Calculated properties

According to PBE+D3(BJ), Sn2S3Se in P3m1 has a unit-cell edge length a of 3.711 Å and a cell length c of 11.71 Å. According to DFT-PBEsol, InGaAs2 in Pmn21 has a unit-cell edge length a of 4.148 Å, a b-axis lattice constant of 8.339 Å, a cell length c of 5.865 Å, a crystallographic density D_x of 5.474 g/cm^3, an average nearest-neighbour interatomic distance of 2.493 Å and a shortest nearest-neighbor distance of 2.450 Å. According to DFT-PBEsol, Ag3SnP7 in P21/m has a unit-cell edge length a of 6.326 Å, a b-axis lattice constant of 11.00 Å, a cell length c of 6.480 Å, a crystallographic density D_x of 5.115 g/cm^3, an average nearest-neighbour interatomic distance of 2.303 Å and a lattice parameter β (conventional cell) of 108.4 °. In experiments on it, a = 6.36, b = 11.071, c = 6.518 Å (diffraction structure determination, on the paper's own axes). At the DFT-PBEsol level, NbTi3Si4 in Pmmm (with -1.2% equibiaxial strain parallel to (001) in the ordered crystal's frame) shows a unit-cell edge length a of 3.506 Å, a b-axis lattice constant of 4.262 Å and a cell length c of 7.660 Å. According to DFT-r2SCAN, InGaAlAs3 in P63mc has a unit-cell edge length a of 4.100 Å, a cell length c of 20.32 Å, a crystallographic density D_x of 4.898 g/cm^3, an average nearest-neighbour interatomic distance of 2.487 Å and a shortest nearest-neighbor distance of 2.452 Å. According to DFT-PBE, the point defect Si_{As} in Ga4AsSb3 in R3m (site fraction 1/4) has a unit-cell edge length a of 4.302 Å, a cell length c of 42.35 Å, a doped-site bond distance d_avg, averaged over the 4 nearest neighbours of 2.471 Å and a relative change in volume per atom of -0.573 %. At the DFT-PBE level, AgGaO2 in P3m1 shows a unit-cell edge length a of 3.199 Å, a cell length c of 6.299 Å, a crystallographic density D_x of 6.235 g/cm^3, an average nearest-neighbour interatomic distance of 1.960 Å and a shortest nearest-neighbor distance of 1.772 Å. According to DFT-r2SCAN, hcp Zn in P63/mmc (remark: doubtful: the k-mesh, or the interpolation on it, may be too coarse) has a unit-cell edge length a of 2.593 Å and a cell length c of 5.025 Å. In the lab, it shows a = 2.665, c = 4.947 Å (hcp, 298 K). At the PBE+D3(BJ) level, W3ZrS8 in P-6m2 shows a unit-cell edge length a of 3.239 Å and a cell length c of 24.18 Å. According to DFT-PBE, In substituting for Zr in cubic BaZrO3 in Pm-3m (1 in 8) has a unit-cell edge length a of 4.237 Å, a doped-site bond distance d_avg, averaged over the 6 nearest neighbours of 2.177 Å and a relative change in volume per atom of 0.631 %. According to DFT-PBEsol, LiPt2S3 in R-3m has a unit-cell edge length a of 7.034 Å and a cell length c of 15.68 Å. At the DFT-r2SCAN level, an atomically thin sheet of MoSeTe shows a unit-cell edge length a of 3.382 Å, a b-axis lattice constant of 6.136 Å and a z_max − z_min of the atomic positions of 3.905 Å.